formula & symmetry & system & measured & theory & result \\
\hline
A15 Cr$_3$Ge & - & -0.5% [111] uniaxial strain & - & DFT (PBEsol) & average DOS within approximately ±0.2 eV of the Fermi level 0.748 states/eV per atom; total energy per atom referenced to zero strain 0.388 meV atom⁻¹; uniaxial stress (tension positive) -1.713 GPa \\
Na$_2$IrF$_6$ (sodium iridium fluoride) & P$\bar{3}$1m & - & - & vdW-DF-cx & average DOS within approximately ±0.2 eV of the Fermi level 0.835 states/eV per atom; spin polarization ratio near the Fermi energy -96.66 %; maximum local spin moment 0.667 μB \\
TiAl3-type Pd3In & I4/mmm & - & - & MS2 & average DOS within approximately ±0.2 eV of the Fermi level 0.448 states/eV per atom; Fermi-surface average of v$_F$ 5.848 10⁵ m/s \\
Ca-Cu-In compound CaCu$_4$In & F$\bar{4}$3m & +2% (110) biaxial strain & - & WC & average DOS within approximately ±0.2 eV of the Fermi level 0.463 states/eV per atom \\
Sc3Cu2Hg & P4/mmm & - & - & BEEF-vdW & average DOS within approximately ±0.2 eV of the Fermi level 0.826 states/eV per atom \\
TaS2 & R3m & at 6 GPa & - & r2SCAN+D3(BJ)-ATM & average DOS within approximately ±0.2 eV of the Fermi level 0.714 states/eV per atom; Fermi-surface average of v$_F$ 2.930 10⁵ m/s \\
CaCoAs$_2$ (calcium cobalt arsenide) & P4/nmm & at a pressure of 6 GPa & - & PBEsol+SOC & average DOS within approximately ±0.2 eV of the Fermi level 0.751 states/eV per atom \\
Mg$_2$ZrRu$_4$Ge (magnesium zirconium ruthenium germanide) & P4/mmm & - & - & r2SCAN meta-GGA & average DOS within approximately ±0.2 eV of the Fermi level 0.903 states/eV per atom \\
SmB5C & P4mm, #99 & +1% biaxial strain in (001), no Poisson relaxation & - & DFT (PBEsol) & average DOS within approximately ±0.2 eV of the Fermi level 1.433 states/eV per atom; spin polarization ratio near the Fermi energy 91.40 %; maximum local spin moment 5.510 μB; total energy per atom referenced to zero strain 2.742 meV atom⁻¹; mean in-plane stress σ$_∥$ (positive = tensile) 4.683 GPa \\
Mn-Au-Sn compound MnAu$_2$Sn & Fm$\bar{3}$m & +0.75% [111] uniaxial strain & - & DFT (PBEsol) & average DOS within approximately ±0.2 eV of the Fermi level 0.314 states/eV per atom; Fermi-surface average of v$_F$ 7.848 10⁵ m/s; spin polarization ratio near the Fermi energy -36.72 %; maximum local spin moment 3.901 μB; magnetocrystalline anisotropy energy (positive for an easy axis) 0.021 meV atom⁻¹; MAE density (easy axis if positive) 0.183 MJ/m³ \\
TaMo$_2$Si$_2$C$_5$ & P3m1 & - & - & DFT-LDA & average DOS within approximately ±0.2 eV of the Fermi level 0.551 states/eV per atom \\
ordered Hg$_{0.5}$Zn$_{0.5}$Se$_{0.5}$Te$_{0.5}$ & Pmn2$_1$ & +1% strain along [100], no Poisson relaxation & - & DFT (PBEsol) & average DOS within approximately ±0.2 eV of the Fermi level 0.021 states/eV per atom; total energy per atom referenced to zero strain 0.573 meV atom⁻¹; uniaxial stress (tension positive) 0.741 GPa \\
Y-Pt-Zn compound Y$_2$PtZn & P4/mmm & - & - & DFT (PBEsol) & average DOS within approximately ±0.2 eV of the Fermi level 0.606 states/eV per atom; Fermi-surface average of v$_F$ 4.543 10⁵ m/s; modulus of rigidity (Hill average) 39.20 GPa; Hill Young's modulus E$_H$ 102.2 GPa; C$_{11}$ 139.5 GPa; C$_{12}$ 71.86 GPa \\
Ca-Ag-Ga compound Ca$_3$Ag$_2$Ga & P4/mmm & +1% (100) biaxial strain & - & OFR2 & average DOS within approximately ±0.2 eV of the Fermi level 0.599 states/eV per atom \\
ordered Mo$_{0.5}$W$_{0.5}$Pt$_2$ & C2/m & +0.8% (100) biaxial strain & - & DFT (PBEsol) & average DOS within approximately ±0.2 eV of the Fermi level 0.573 states/eV per atom; total energy per atom referenced to zero strain 3.714 meV atom⁻¹; mean in-plane stress σ$_∥$ (positive = tensile) 4.894 GPa \\
Sn$_3$Te$_4$ (tin telluride) & R$\bar{3}$m & (0001) biaxial strain, ε$_∥$ = +1.5%, ε$_⊥$ = 0 & - & LAK & average DOS within approximately ±0.2 eV of the Fermi level 0.197 states/eV per atom \\
Y$_5$N (yttrium nitride) & R$\bar{3}$m & -0.75% [1$\bar{1}$00] uniaxial strain & - & HSE06 hybrid DFT & average DOS within approximately ±0.2 eV of the Fermi level 0.825 states/eV per atom; total energy per atom referenced to zero strain 0.429 meV atom⁻¹; uniaxial stress (tension positive) -0.712 GPa \\
Ta-Cu compound Ta$_3$Cu$_5$ & P4/mmm & +2.4% (001) biaxial strain & - & DFT (PBEsol) & average DOS within approximately ±0.2 eV of the Fermi level 0.940 states/eV per atom; mean in-plane stress σ$_∥$ (positive = tensile) 3.052 GPa \\
MnGe (manganese germanide) & P6/mmm & - & MnGe (P213): ordered moment 1.81 μB (for Mn, in a model of a helix of constant moment, at 1.8 K, by neutron diffraction, on a powder) & HSEsol & average DOS within approximately ±0.2 eV of the Fermi level 0.378 states/eV per atom; spin polarization ratio near the Fermi energy -12.80 %; maximum local spin moment 3.976 μB \\
Sc$_6$BC & P2/m & -0.8% (001) biaxial strain & - & r2SCAN meta-GGA & average DOS within approximately ±0.2 eV of the Fermi level 1.026 states/eV per atom; total energy per atom referenced to zero strain 1.522 meV atom⁻¹; mean in-plane stress σ$_∥$ (positive = tensile) -1.394 GPa \\
YFe$_2$GeP & I4mm & +2.4% [110] uniaxial strain & - & r2SCAN meta-GGA & average DOS within approximately ±0.2 eV of the Fermi level 0.495 states/eV per atom; total energy per atom referenced to zero strain 6.899 meV atom⁻¹; uniaxial stress (tension positive) 6.283 GPa \\
Rh-Ga compound RhGa$_2$ & Fm$\bar{3}$m & - & - & WC & average DOS within approximately ±0.2 eV of the Fermi level 0.484 states/eV per atom; Fermi-surface average of v$_F$ 8.276 10⁵ m/s \\
V-Rh compound VRh$_2$ & I4/mmm & - & - & TM & average DOS within approximately ±0.2 eV of the Fermi level 1.158 states/eV per atom; Fermi-surface average of v$_F$ 3.959 10⁵ m/s \\
Ta$_5$Sb (tantalum antimonide) & P$\bar{6}$2m & - & - & DFT-LDA & average DOS within approximately ±0.2 eV of the Fermi level 0.868 states/eV per atom; total energy with respect to the P2/m structure 236.6 meV atom⁻¹ \\
TaSi$_3$C$_4$ & Amm2 & at a pressure of 6 GPa & - & M06-SX & average DOS within approximately ±0.2 eV of the Fermi level 0.165 states/eV per atom \\
A15 Mo3Pt & Pm-3n & - & - & r2SCAN meta-GGA & average DOS within approximately ±0.2 eV of the Fermi level 0.882 states/eV per atom \\
Zr3PdNiCuAl3 & P-6 & -0.75% biaxial strain in the (11-20) plane & - & r2SCAN+rVV10 & average DOS within approximately ±0.2 eV of the Fermi level 0.525 states/eV per atom; total energy per atom referenced to zero strain 1.294 meV atom⁻¹; mean in-plane stress σ$_∥$ (positive = tensile) -1.745 GPa \\
Ti3Nb2Cr2 & C2/m & on the lattice of Ti3Nb2Mo2 & - & DFT (PBEsol) & average DOS within approximately ±0.2 eV of the Fermi level 1.446 states/eV per atom \\
Pt-Ni compound PtNi$_3$ & I4/mmm & - & - & DFT (PBEsol) & average DOS within approximately ±0.2 eV of the Fermi level 1.530 states/eV per atom; spin polarization ratio near the Fermi energy -69.18 %; modulus of rigidity (Hill average) 103.9 GPa; Hill Young's modulus E$_H$ 272.4 GPa; C$_{11}$ 324.6 GPa; C$_{12}$ 193.9 GPa \\
FeIrAs (iron iridium arsenide) & P$\bar{6}$2m & - & - & PBEsol+SOC & average DOS within approximately ±0.2 eV of the Fermi level 0.566 states/eV per atom; maximum local spin moment 2.303 μB; largest absolute orbital contribution to an atom's magnetic moment 0.017 μB \\
Mn-Pt-Cu compound MnPtCu$_2$ & P4/mmm & at a pressure of 10 GPa & - & r2SCAN meta-GGA & average DOS within approximately ±0.2 eV of the Fermi level 0.205 states/eV per atom; Fermi-surface average of v$_F$ 7.590 10⁵ m/s; spin polarization ratio near the Fermi energy -11.56 %; maximum local spin moment 4.094 μB \\
Sc-Mn-Cu-Ga compound Sc$_2$MnCuGa$_4$ & Amm2 & - & - & WC & average DOS within approximately ±0.2 eV of the Fermi level 0.559 states/eV per atom; spin polarization ratio near the Fermi energy -37.50 %; maximum local spin moment 2.319 μB \\